| Formula | Space group | System | Functional | Remark | Result | experiment |
|---|---|---|---|---|---|---|
| rhombohedral In7P6Sb | R3m | - | PBE0+SOC | - | calculated smallest valence-to-conduction band gap at the same k-point 0.383 eV | - |
| OI2 | I41/amd | - | HSE06+D3(BJ) | doubtful | calculated smallest valence-to-conduction band gap at the same k-point 0.503 eV | - |
| LaTaO4 | I41/a | - | r2SCAN | - | calculated smallest valence-to-conduction band gap at the same k-point 5.282 eV | - |
| triclinic WSc5YO12 | P1 | -1% (001) biaxial strain | HSE06 | - | calculated smallest valence-to-conduction band gap at the same k-point 4.776 eV | - |
| Ga6AlN7 | I-4m2 | - | evGW0@r2SCAN | - | calculated smallest valence-to-conduction band gap at the same k-point 3.397 eV | - |
| CdZn4S2Te3 | R3m | +1.6% biaxial strain in the (10-10) plane | PBEsol | - | calculated smallest valence-to-conduction band gap at the same k-point 0.246 eV | - |
| rock-salt NaF | Fm-3m | +3% biaxial strain in the (111) plane | PBEsol | - | calculated smallest valence-to-conduction band gap at the same k-point 5.956 eV | unstrained NaF (NaCl structure, Fm-3m): band gap 11.6 eV |
| rock salt cadmium monosulfide | Fm-3m | [110] axis strained uniaxially by +0.5% | r2SCAN | - | calculated smallest valence-to-conduction band gap at the same k-point 2.281 eV | unstrained CdS (P63mc): band gap 2.45 eV (298 K) |
| tetragonal CuLi2RbS2 | I4/mmm | - | mBJ | - | calculated smallest valence-to-conduction band gap at the same k-point 3.788 eV | - |
| orthorhombic sulfurous anhydride | P212121 | applied [001]–[010] shear of +3% | HSE06+D3 | - | calculated smallest valence-to-conduction band gap at the same k-point 4.775 eV; strain-induced change in total energy 0.322 meV per atom; σ_shear 0.192 GPa | - |
| trigonal Nb2Li2Se3S | P3m1 | - | HSE06 | - | calculated smallest valence-to-conduction band gap at the same k-point 1.498 eV | - |
| tetragonal HgNaSbS4 | I-4 | - | HSE06 | - | calculated smallest valence-to-conduction band gap at the same k-point 2.754 eV | - |
| ScAgTiS4 | Imma | - | HSEsol | - | calculated smallest valence-to-conduction band gap at the same k-point 0.583 eV | - |
| tetragonal CdAg2O4 | I41/a | - | HISS | - | calculated smallest valence-to-conduction band gap at the same k-point 2.777 eV | - |
| CaInAlSe4 | I-4 | - | RS-DDH | - | calculated smallest valence-to-conduction band gap at the same k-point 3.650 eV | - |
| orthorhombic Hg2BeTe3 | Cmc21 | - | HSE06 | - | calculated smallest valence-to-conduction band gap at the same k-point 1.186 eV | - |
| orthorhombic GaIn3P2As2 | Amm2 | applied [100]–[010] shear of +1.12% | HSE06 | - | calculated smallest valence-to-conduction band gap at the same k-point 0.771 eV; strain-induced change in total energy 0.244 meV per atom; σ_shear 0.272 GPa | - |
| monoclinic AgAsO3 | C2/m | - | HISS+SOC | - | calculated smallest valence-to-conduction band gap at the same k-point 3.005 eV | - |
| orthorhombic Pb3BaS4 | Cmmm | [010] axis strained uniaxially by -1.6% | HSE06 | - | calculated smallest valence-to-conduction band gap at the same k-point 1.287 eV | - |
| rhombohedral Mg2SrP2O8 | R-3 | fixed BaMg2P2O8 cell | B3LYP | - | calculated smallest valence-to-conduction band gap at the same k-point 7.388 eV | - |
| monoclinic Al2GaScN4 | Pm | -1.5% (100) biaxial strain | HSE06 | - | calculated smallest valence-to-conduction band gap at the same k-point 4.638 eV | - |
| monoclinic ordered Ba0.75Sr0.25C2 | C2 | - | HSE06 | - | calculated smallest valence-to-conduction band gap at the same k-point 3.553 eV | - |
| orthorhombic PbGa2ZnN4 | Pmm2 | - | HSE06 | - | calculated smallest valence-to-conduction band gap at the same k-point 0.399 eV | - |
| 6H-cadmium diiodide | P3m1 | - | HSE06 | - | calculated smallest valence-to-conduction band gap at the same k-point 3.425 eV | CdI2 (P63mc): smallest direct gap 3.8 eV (at an unstated temperature, by optical reflectivity, on a single crystal) |
| trigonal ordered WS1.25Se0.75 | P3m1 | - | rVV10 | - | calculated smallest valence-to-conduction band gap at the same k-point 0.534 eV | - |
| zinc orthosilicate phase III | - | - | MGGAC | - | calculated smallest valence-to-conduction band gap at the same k-point 3.617 eV | Zn2SiO4 (willemite, R-3): band gap 5.4 eV |
| monoclinic plumbous chloride | P21/m | - | DSH | - | calculated smallest valence-to-conduction band gap at the same k-point 5.679 eV | PbCl2 (orthorhombic, Pnma): band gap 4.86 eV (5 K, from n=1 and n=2 excitons, assumed hydrogenic, exciton series) |
| Al2GaAs3 | R3 | on the lattice of Al2GaP3 | PBEsol | - | calculated smallest valence-to-conduction band gap at the same k-point 1.489 eV | - |
| Au2InAlS2Se2 | C2 | - | r2SCAN | - | calculated smallest valence-to-conduction band gap at the same k-point 2.214 eV | - |
| ScGaN2 | P-3m1 | on the lattice of ScAlN2 | LDA | - | calculated smallest valence-to-conduction band gap at the same k-point 0.829 eV | - |
| monoclinic ZnCd5SeS3Te2 | Cm | - | LDA | - | calculated smallest valence-to-conduction band gap at the same k-point 0.206 eV | - |
| monoclinic LaCa4B3O10 | Cm | - | GW (G0W0@HSE06) | - | calculated smallest valence-to-conduction band gap at the same k-point 6.900 eV | - |